Computed values

Compound & Space group & Case & Functional & Result & measured \\
\hline
Li$_2$TaNbO$_6$ & P4mm, no. 99 & - & r²SCAN & lattice constant a 5.527 Å; c 4.070 Å & - \\
TiAu$_2$ & I4/mmm, no. 139 & Y on the Ti site, substituted fraction x = 1/9 & r²SCAN & lattice constant a 3.468 Å; c 8.632 Å; average distance from the impurity site to the 10 nearest atoms 2.890 Å; relative change in volume per atom 2.549 % & - \\
SrGe$_2$As$_2$ & - & atomically thin sheet & r²SCAN & lattice constant a 3.950 Å; vertical distance between the top and bottom atoms 6.742 Å & - \\
CaV$_2$O$_5$ & P2$_1$/m, no. 11 & Li on the Ca site, substituted fraction x = 1/4 & r²SCAN & lattice constant a 4.885 Å; length of lattice vector b 3.576 Å; c 11.29 Å; average distance from the impurity site to the 8 nearest atoms 2.506 Å; relative change in volume per atom -1.022 % & - \\
CaPd2NiGa4 & R-3m & - & GGA-PBEsol & lattice constant a 4.173 Å; c 26.50 Å; crystallographic density D$_x$ 7.359 g/cm3; average nearest-neighbor distance 2.595 Å; minimum distance between any two atoms 2.518 Å & - \\
Nb$_7$Ru$_6$B$_8$ & P6/m, no. 175 & - & r²SCAN & lattice constant a 9.546 Å; c 3.112 Å & - \\
CaScSe$_2$ & P4/nmm, no. 129 & - & r²SCAN & lattice constant a 4.016 Å; c 11.40 Å & - \\
LuHCl & - & sheet & r²SCAN & lattice constant a 3.628 Å; vertical distance between the top and bottom atoms 5.952 Å & - \\
TiRhPtAu & I-4m2, no. 119 & - & r²SCAN & lattice constant a 3.992 Å; c 7.657 Å & - \\
Pd4Ag3Cu & C2/m & - & r²SCAN & lattice constant a 5.565 Å; length of lattice vector b 5.565 Å; c 8.395 Å & - \\
ZrAgZn$_2$ & P4/mmm, no. 123 & Na on the Zr site, substituted fraction x = 1/8 & r²SCAN & lattice constant a 3.160 Å; c 6.792 Å; average distance from the impurity site to the 14 nearest atoms 3.057 Å; relative change in volume per atom 0.387 % & - \\
molybdenum(III) iodide & Pmmn, no. 59 & - & r2SCAN+rVV10 & lattice constant a 6.522 Å; length of lattice vector b 12.36 Å; c 7.136 Å & a = 12.318, b = 6.409, c = 7.118 Å (orthorhombic, dimerized chains, single crystal, 295 K, single-crystal x-ray diffraction, on the paper's own axes) \\
AgTlGeF$_6$ & F-43m, no. 216 & B on the Ge site, substituted fraction x = 1/4 & GGA-PBEsol & lattice constant a 8.301 Å; average distance from the impurity site to the 6 nearest atoms 1.643 Å; relative change in volume per atom -5.665 % & - \\
stannite-type CZGeSe & - & Ga on the Ge site, substituted fraction x = 1/4 & r²SCAN & lattice constant a 5.567 Å; c 11.22 Å; average distance from the impurity site to the 4 nearest atoms 2.419 Å; relative change in volume per atom -0.169 % & - \\
In$_2$NP & Cm, no. 8 & - & r²SCAN & lattice constant a 14.27 Å; length of lattice vector b 3.853 Å; c 9.161 Å & - \\
Pt6PdAl & P4/mmm & - & r²SCAN & lattice constant a 3.909 Å; c 7.820 Å & - \\